According to r2SCAN+rVV10, β-titanium tribromide in P6₃/mcm, #193 (at 1 GPa) has a calculated band gap Eg of 0.0 eV.

According to PET-OMat-S (machine-learned potential), As₂CaMg₃N₆ in P1, #1 has a bulk modulus of 119 GPa.

At the DFT-HSE06 level, IrRhPt4Al6 in I4/mmm shows a bulk modulus of 186 GPa.

According to DFT-PBEsol, MgCd2HgSe4 in I-42m has a volume of 28 Å^3/atom.

At the DFT-r2SCAN level, C₂GeSi₂Sn₅ in Cm, #8 shows a volume of 22 Å^3/atom.

At the DFT-r2SCAN level, AlIn3GeO8 in Cm shows a min. optical phonon freq. at Γ (imag. as negative) of 47.04 1/cm, a direction-averaged optical dielectric constant of 3.944 and a long-wavelength index of refraction (isotropic average) of 1.986.

According to DFT-PBEsol, ordered Mg₀.₅Zn₀.₅S in Pna2₁, #33 has an enthalpy of formation of -1.1 eV per atom.

At the DD-PBE0 level, calcium disulfide in I4/mcm, #140 (using the BaS₂ cell parameters) shows a calculated Eg (direct) of 3.014 eV.

According to DFT-r2SCAN, YAuAgMg in F-43m has a calculated band gap Eg of 0.0 eV.

According to DFT-PBEsol, SeSr₃Te₂ in Immm, #71 has a calculated Eg (direct) of 2.170 eV.

According to DFT-r2SCAN, HgSiSr in P6₃/mmc, #194 (+2.4% strain along the [0001] axis, no transverse cell relaxation) has an energy difference ΔE with respect to the unstrained lattice of 3.197 meV per atom and a σ_uniaxial (tensile > 0) of 1.610 GPa.

At the SCAN level, Ge₂Ni₂PdV in P4mm, #99 shows a DOS within ~0.2 eV of EF of 0.857 states/eV per atom.

According to PET-MAD-S 1.6 (machine-learned potential), SrCa3Ag6In2 in R3m has an enthalpy of formation of -0.3 eV per atom.

According to DFT-r2SCAN, AuCoPSr₂ in P4/mmm, #123 has a min. optical phonon freq. at Γ (imag. as negative) of -45.91 1/cm.

At the DFT-HSE06 level, L12 Co₃Ta in Pm-3m, #221 ((001)-plane biaxial strain: +0.75%) shows a min. optical phonon freq. at Γ (imag. as negative) of 174.6 1/cm.

According to Hartree-Fock, AlGaS₄Sr in P4/nbm, #125 (using the SrGaAlSe₄ cell parameters) has a calculated band gap Eg of 9.7 eV.

At the MACE-MPA-0 (machine-learned potential) level, Al5Y in P4/mmm shows a min. optical phonon freq. at Γ (imag. as negative) of 109.0 1/cm.

According to HISS+SOC, O₄Ra₃Sr in Cmmm, #65 has a volume of 21 Å^3/atom.

At the DFT (LDA) level, CdMgP₄Si₂ in I-4, #82 ((001)-plane biaxial strain: -2.4%) shows a volume of 20 Å^3/atom.

At the MS-B86bl level, LaPdRhTi₂ in I4mm, #107 shows a calculated band gap Eg of 0.0 eV.

According to DFT-r2SCAN, Al₅PdTi in P4/mmm, #123 has a volume of 16 Å^3/atom.

At the rVV10 level, C₂N₂S₂Zn in C2/m, #12 shows a min. optical phonon freq. at Γ (imag. as negative) of -68.95 1/cm.

At the DFT-PBEsol level, NaSbTe₂Zr₂ in R-3m, #166 shows a volume of 26 Å^3/atom.

At the DFT-r2SCAN level, AlGe₂Sb in I-42d, #122 ((001)-plane biaxial strain: -0.8%) shows an energy difference ΔE with respect to the unstrained lattice of 1.110 meV per atom and a mean biaxial stress (tension positive) of -0.850 GPa.

According to DFT-r2SCAN, Al4PAs3 in Amm2 (at 2 GPa) has a largest As–ligand distance in the first coordination shell of 2.441 Å and a relative volume variation of -2.352 %.

At the MACE-MPA-0 (machine-learned potential) level, AgBi₂Sc₃Se₈ in R3m, #160 (remark: without LO-TO splitting) shows a maximum zone-center phonon frequency (no LO-TO splitting) of 238 1/cm.

At the DD-PBE0 level, γ-gallium selenide in R3m, #160 shows a calculated Eg (direct) of 1.698 eV. As measured, GaSe (R3m) has a band gap of 2.0 eV.

According to DFT-PBEsol, GePd₂SiTi₂ in R3m, #160 has a bulk modulus of 154 GPa.

According to DFT-PBEsol, ordered Mg₀.₇₅Cd₀.₂₅Se in R-3m, #166 has a ρ_calc of 4.997 g/cm3, a nearest-neighbor distance averaged over all atoms of 2.742 Å, a cell parameter a of 3.891 Å, a c of 38.11 Å and a ⟨dNN⟩ (Cd site, 6-fold coordination) of 2.799 Å.

At the DFT-r2SCAN level, alpha-germanium telluride in R3m, #160 (at 2 GPa) shows a relative volume variation of -5.485 %.

According to DFT-PBEsol, CuHfMo in P4/nmm, #129 has a single-crystal elastic constant C33 of 285.4 GPa, a single-crystal elastic constant C44 of 76.44 GPa, a Poisson's ratio (Voigt–Reuss–Hill average) of 0.308, a longitudinal acoustic velocity (polycrystalline average) of 4.915 km/s, a polycrystalline transverse sound velocity of 2.589 km/s and a Debye temperature derived from elastic moduli of 343.5 K.

According to HISS, LiTi₂ in I4/mmm, #139 (using the Ti₂Ag cell parameters) has a DOS within ~0.2 eV of EF of 0.408 states/eV per atom and a ⟨vF⟩ of 4.831 10⁵ m/s.